First-principles data

crystal & space group & case & theory & remark & calculated E_gap [eV] & experimental value \\
\hline
W3GeSi5 & Fmm2, orthorhombic & ε_[001] = -2%, uniaxial & r2SCAN meta-GGA & - & 0.00 & - \\
ScTaFe3Pt3 & P-4m2, tetragonal & +2% (001) biaxial strain, out-of-plane dimension fixed & AM05 & - & 0.00 & - \\
lead(II) titanate & P63/mmc, hexagonal & fixed BaTiO3 cell & HSE06 hybrid DFT & - & 3.19 & - \\
alpha-caesium chloride & Pm-3m, cubic & at 0.5 GPa & HSE06@PBE & - & 6.61 & CsCl (Pm-3m) at ambient pressure: band gap 8.3 eV \\
Ca2SbTaO6 & I4/m & at 2 GPa & HSE03 & - & 2.37 & - \\
Ag2MnV3O8 & R3m, rhombohedral & - & HSE06 hybrid DFT & not the ground state & 1.88 & - \\
KBiHf2O6 & Pmm2 & +3% uniaxial strain along [010], other dimensions held & r2SCAN meta-GGA & - & 3.61 & - \\
trigonal tellurium & P3121, trigonal & - & r2SCAN meta-GGA & - & 0.49 & band gap 0.33 eV \\
GaS & P-6m2 & on the lattice of GaSe & HSE06@PBE & - & 1.59 & unstrained GaS (beta polytype, hexagonal, P63/mmc): band gap 2.59 eV (77 K) \\
ordered Cd0.6Hg0.2Mg0.1Zn0.1Te & Pm, monoclinic & ε_biax = -1% in the (001) plane & DFT (PBE) & - & 0.29 & - \\
dititanium carbide & R-3m, rhombohedral & ε_biax = -1% in the (10-10) plane & DFT (PBE) & - & 0.00 & - \\
ordered Sn0.5Ge0.5Bi2Te4 & - & freestanding sheet & DFT (PBEsol) & doubtful: the k-points may have missed a band edge, or a crossing of bands & 0.20 & - \\
Pb3V2O7 & I4/mmm, tetragonal & - & DFT (PBE) & - & 0.00 & - \\
ordered Zr0.5Ti0.5V2Si6 & P2, monoclinic & applied [100]–[010] shear of +1.5% & vdW-DF-cx & - & 0.00 & - \\
Si3C2Ge & Cm & -0.8% biaxial strain in the (001) plane & DFT (PBEsol) & - & 0.00 & - \\
InGa2Al3As6 & Cm, monoclinic & - & r2SCAN meta-GGA & - & 1.11 & - \\